Calculated properties

## InLi₃O₂ (space group No. 166)
DFT-PBE results
calculated smallest direct gap: 1.311 eV

## In2GaAlS6 (space group R3)
HSE06@PBE results
calculated smallest direct gap: 2.149 eV

## anatase-type O₂Zr
HSE06@PBE results
calculated smallest direct gap: 6.059 eV
lab value: O2Zr (monoclinic, P21/c): smallest direct gap = 5.3 eV (electron energy loss spectroscopy)

## WMoSe4, sheet
hybrid DFT (HSE06) results
calculated smallest direct gap: 1.921 eV

## InAlP2 (space group P-4m2), +0.5% biaxial strain in the (001) plane
B3PW91 results
calculated smallest direct gap: 2.773 eV
lab value: In0.5Al0.5P (zincblende random alloy, F-43m): smallest direct gap = 2.6 eV (film, low-temperature optical absorption)

## tetragonal BaTiO3 (space group P4mm)
GW (G₀W₀@PBE) results
calculated smallest direct gap: 3.729 eV
lab value: smallest direct gap = 3.05 eV (tetragonal, single crystal, 298 K, from k^2 extrapolation, optical absorption edge)

## AsIn₆P₅ (space group No. 21), (001)-plane biaxial strain: +1.2%
r²SCAN+D3(BJ) results
calculated smallest direct gap: 0.726 eV

## HfSSe (space group P3m1), -4.5% uniaxial strain along [0001]
HSE06@PBE results
calculated smallest direct gap: 2.300 eV

## MoO₉Te₂ (space group No. 65)
DFT (r2SCAN) results
calculated smallest direct gap: 1.962 eV

## MgO₃Zn₂ (space group No. 156), pressure: 4 GPa
HSE06@PBE results
calculated smallest direct gap: 3.138 eV
lab value: MgO3Zn2 (alloy, P63mc): band gap = 3.99 eV (film, optical transmission)

## BaH₂ (space group No. 62)
DFT (r2SCAN) results
remark: doubtful
calculated smallest direct gap: 3.838 eV

## HfO₄Si (space group No. 15), keeping the GeSiO₄ lattice
HSE06@PBE results
calculated smallest direct gap: 6.025 eV